First-principles data

Measurements on CaS (Fm-3m) find a volume of 23.03 Å³/atom (diffraction). At the PBE+SOC level, rock-salt CaS [Fm-3m] shows an average volume per atom of 23 A^3/atom.

Measurements on Co (Fm-3m) find a volume of 11.13 Å³/atom (291 K, diffraction). At the PBEsol level, Co [Im-3m] shows an average volume per atom of 11 A^3/atom.

As measured, GaP (F-43m) has a volume of 20.24 Å³/atom (diffraction). At the PBEsol level, rock-salt gallium phosphide shows an average volume per atom of 16 A^3/atom.

At the MACE-MPA-0 (machine-learned potential) level, MoNi6Si6 [P6/mmm] shows an average volume per atom of 12 A^3/atom.